Calculated properties

We ran DFT (r2SCAN) on Cd4ZnHgTe6 (Pm) and found that its lattice parameter along the a axis is 7.947 Å, its b-axis lattice constant is 4.581 Å, its cell parameter along the c axis is 11.24 Å, its crystal density is 6.009 g cm⁻³, its average distance from each atom to its closest neighbor is 2.776 Å and its β (conventional cell) is 90.07 deg.

When monoclinic InAl3PAs3 (Cm, no. 8) is calculated with DFT (PBEsol), the lattice parameter along the a axis is 8.103 Å, the b-axis lattice constant is 8.091 Å, the cell parameter along the c axis is 6.996 Å, the crystal density is 4.003 g cm⁻³, the average distance from each atom to its closest neighbor is 2.428 Å and the β (conventional cell) is 125.2 deg.

We ran DFT (LDA) on monoclinic In2GaP3 (Cm, no. 8) (-0.5% biaxial strain in the (001) plane) and found that its lattice parameter along the a axis is 6.925 Å, its b-axis lattice constant is 12.00 Å, its cell parameter along the c axis is 6.985 Å, its crystal density is 4.755 g cm⁻³, its average distance from each atom to its closest neighbor is 2.407 Å and its shortest center-to-vertex distance in the Ga coordination polyhedron is 2.345 Å.

When Ba2ZrTiO6 (Fm-3m) (-0.5% uniaxial strain along [111]) is calculated with DFT (r2SCAN), the lattice parameter along the a axis is 8.189 Å, the crystal density is 6.167 g cm⁻³, the average distance from each atom to its closest neighbor is 2.180 Å, the shortest center-to-vertex distance in the Zr coordination polyhedron is 2.106 Å, the longest Zr–neighbour distance in the first coordination sphere is 2.106 Å and the strain averaged over the two transverse directions is 0.120 %.

When rhombohedral KGdSeTe (R3m, no. 160) is calculated with DFT (PBE), the lattice parameter along the a axis is 4.395 Å, the cell parameter along the c axis is 23.95 Å, the crystal density is 5.011 g cm⁻³, the average distance from each atom to its closest neighbor is 3.101 Å, the shortest center-to-vertex distance in the Gd coordination polyhedron is 2.947 Å and the longest Gd–neighbour distance in the first coordination sphere is 3.121 Å.

We ran DFT (PBEsol) on orthorhombic Si2CN4 (Aea2, no. 41) (+1.2% biaxial strain in the (001) plane) and found that its lattice parameter along the a axis is 5.569 Å, its b-axis lattice constant is 14.15 Å, its cell parameter along the c axis is 4.834 Å, its crystal density is 2.166 g cm⁻³, its average distance from each atom to its closest neighbor is 1.504 Å and its shortest center-to-vertex distance in the Si coordination polyhedron is 1.708 Å. Measurements on Si2CN4 (Aea2) find a = 5.44, b = 13.58, c = 4.81 Å (powder, diffraction, on the paper's own axes).

When tetragonal LaYAl2O6 (I-42m, no. 121) is calculated with DFT (PBEsol), the lattice parameter along the a axis is 5.262 Å, the cell parameter along the c axis is 7.546 Å, the crystal density is 6.005 g cm⁻³, the average distance from each atom to its closest neighbor is 1.995 Å, the shortest center-to-vertex distance in the Al coordination polyhedron is 1.886 Å and the longest Al–neighbour distance in the first coordination sphere is 1.900 Å.

When rhombohedral ordered Ta0.4Nb0.6N (R-3m, no. 166) is calculated with DFT (PBE), the lattice parameter along the a axis is 3.128 Å, the cell parameter along the c axis is 38.22 Å, the crystal density is 10.93 g cm⁻³ and the average distance from each atom to its closest neighbor is 2.198 Å.

We ran DFT (PBEsol) on orthorhombic Ga3AsSb2 (Imm2, no. 44) and found that its lattice parameter along the a axis is 4.231 Å, its b-axis lattice constant is 12.67 Å, its cell parameter along the c axis is 5.960 Å, its crystal density is 5.482 g cm⁻³, its average distance from each atom to its closest neighbor is 2.529 Å and its shortest center-to-vertex distance in the As coordination polyhedron is 2.468 Å.

When rhombohedral zinc metastannate (ZnSnO3) (R32, no. 155) (-1.2% biaxial strain in the (0001) plane) is calculated with DFT (PBE), the lattice parameter along the a axis is 5.282 Å, the cell parameter along the c axis is 14.57 Å, the crystal density is 6.570 g cm⁻³, the average distance from each atom to its closest neighbor is 2.045 Å, the shortest center-to-vertex distance in the Zn coordination polyhedron is 2.035 Å and the longest Zn–neighbour distance in the first coordination sphere is 2.035 Å.

When hexagonal FeNbSe4 (P-6m2, no. 187) (-2.4% biaxial strain in the (0001) plane) is calculated with rev-vdW-DF2, the lattice parameter along the a axis is 3.310 Å, the cell parameter along the c axis is 12.40 Å, the crystal density is 6.556 g cm⁻³, the average distance from each atom to its closest neighbor is 2.495 Å, the shortest center-to-vertex distance in the Fe coordination polyhedron is 2.409 Å and the longest Fe–neighbour distance in the first coordination sphere is 2.409 Å.

When monoclinic Hf3CN2 (C2/m, no. 12) (-1% biaxial strain in the (001) plane) is calculated with DFT (r2SCAN), the lattice parameter along the a axis is 16.55 Å, the b-axis lattice constant is 3.187 Å, the cell parameter along the c axis is 5.602 Å, the crystal density is 13.71 g cm⁻³, the average distance from each atom to its closest neighbor is 2.243 Å and the shortest center-to-vertex distance in the Hf coordination polyhedron is 2.229 Å.

When GdIr2Cd2Al8 (Cmcm) is calculated with PBE+U, the lattice parameter along the a axis is 9.384 Å, the b-axis lattice constant is 10.37 Å and the cell parameter along the c axis is 9.196 Å.

We ran DFT (PBEsol) on tetragonal LaSc (P4/mmm, no. 123) and found that its lattice parameter along the a axis is 3.621 Å, its cell parameter along the c axis is 4.371 Å, its crystal density is 5.328 g cm⁻³, its average distance from each atom to its closest neighbor is 3.366 Å, its shortest center-to-vertex distance in the La coordination polyhedron is 3.366 Å and its longest La–neighbour distance in the first coordination sphere is 3.621 Å.

When LaRhSi3 (I4mm) is calculated with DFT (PBEsol), the lattice parameter along the a axis is 4.239 Å, the cell parameter along the c axis is 9.795 Å, the crystal density is 6.152 g cm⁻³, the average distance from each atom to its closest neighbor is 2.519 Å, the shortest center-to-vertex distance in the Rh coordination polyhedron is 2.369 Å and the longest Rh–neighbour distance in the first coordination sphere is 2.370 Å. Experimentally, it has a = 4.269, c = 9.836 Å (BaNiSn3-type tetragonal, 300 K, powder X-ray diffraction).

We ran DFT (LDA) on tetragonal sodium bismuth titanate (NaBiTi2O6) (P4mm, no. 99) (+0.5% biaxial strain in the (001) plane) and found that its lattice parameter along the a axis is 5.410 Å, its cell parameter along the c axis is 4.000 Å, its crystal density is 6.010 g cm⁻³, its average distance from each atom to its closest neighbor is 1.957 Å, its shortest center-to-vertex distance in the Na coordination polyhedron is 2.448 Å and its longest Na–neighbour distance in the first coordination sphere is 2.745 Å. As measured, unstrained Na0.5Bi0.5TiO3 (alloy, rhombohedral perovskite, R3c) has a density of 6.01 g/cm³ (ceramic, X-ray density, powder XRD Rietveld).

We ran DFT (PBEsol) on monoclinic AuCu3Sn4 (C2/m, no. 12) (-0.75% biaxial strain in the (001) plane) and found that its lattice parameter along the a axis is 12.40 Å, its b-axis lattice constant is 4.162 Å, its cell parameter along the c axis is 7.239 Å, its crystal density is 9.336 g cm⁻³, its average distance from each atom to its closest neighbor is 2.580 Å and its shortest center-to-vertex distance in the Sn coordination polyhedron is 2.642 Å.

When orthorhombic Sr3AlAs3 (Cmce, no. 64) (-4.5% uniaxial strain along [100]) is calculated with DFT (r2SCAN), the lattice parameter along the a axis is 18.36 Å, the b-axis lattice constant is 6.718 Å, the cell parameter along the c axis is 12.80 Å, the crystal density is 4.331 g cm⁻³, the average distance from each atom to its closest neighbor is 2.721 Å and the shortest center-to-vertex distance in the Sr coordination polyhedron is 3.051 Å. When Sr3AlAs3 (Cmce) is measured, a = 19.149, b = 6.565, c = 12.687 Å (200 K, diffraction, on the paper's own axes). When unstrained Sr3AlAs3 (orthorhombic) is measured, the density is 4.29 g/cm³ (200 K, from X-ray cell).

We ran DFT (PBEsol) on HfZrSiGeO8 (I-4m2) and found that its lattice parameter along the a axis is 6.632 Å, its cell parameter along the c axis is 6.102 Å, its crystal density is 6.167 g cm⁻³ and its average distance from each atom to its closest neighbor is 1.758 Å.

When hexagonal Co6SiBi4 (P63/mmc, no. 194) is calculated with DFT (PBE), the lattice parameter along the a axis is 5.401 Å and the cell parameter along the c axis is 15.24 Å.

When monoclinic Bi3SbSeTe5 (Cm, no. 8) is calculated with PBE+D3(BJ), the lattice parameter along the a axis is 20.08 Å, the b-axis lattice constant is 4.313 Å, the cell parameter along the c axis is 7.461 Å, the crystal density is 7.595 g cm⁻³, the average distance from each atom to its closest neighbor is 3.000 Å and the β (conventional cell) is 97.37 deg.

When tetragonal Zr2Ni (I4/mcm, no. 140) (-2.4% biaxial strain in the (001) plane) is calculated with DFT (LDA), the lattice parameter along the a axis is 6.215 Å, the cell parameter along the c axis is 5.238 Å, the crystal density is 7.917 g cm⁻³, the average distance from each atom to its closest neighbor is 2.652 Å, the shortest center-to-vertex distance in the Zr coordination polyhedron is 2.669 Å and the longest Zr–neighbour distance in the first coordination sphere is 3.315 Å. When unstrained Zr2Ni (I4/mcm) is measured, the density is 7.234 g/cm³ (single crystal, 293 K). When unstrained Zr2Ni (I4/mcm) is measured, a = 6.487, c = 5.266 Å (diffraction).

When orthorhombic ordered Hf0.5Ti0.5Si (Pmc21, no. 26) (+4.5% biaxial strain in the (001) plane) is calculated with DFT (LDA), the lattice parameter along the a axis is 3.830 Å, the b-axis lattice constant is 10.55 Å, the cell parameter along the c axis is 6.391 Å, the crystal density is 7.264 g cm⁻³, the average distance from each atom to its closest neighbor is 2.567 Å and the shortest center-to-vertex distance in the Hf coordination polyhedron is 2.656 Å.

We ran DFT (PBEsol) on ilmenite-type calcium stannate (at 12 GPa) and found that its lattice parameter along the a axis is 5.416 Å, its cell parameter along the c axis is 14.59 Å, its crystal density is 5.559 g cm⁻³, its average distance from each atom to its closest neighbor is 2.061 Å, its shortest center-to-vertex distance in the O coordination polyhedron is 2.023 Å and its longest O–neighbour distance in the first coordination sphere is 2.358 Å. Measurements on CaSnO3 (R-3) at ambient pressure find a = 5.487, c = 15.287 Å (diffraction). Measurements on CaSnO3 (perovskite type, Pnma) at ambient pressure find a density of 5.572 g/cm³ (X-ray cell volume).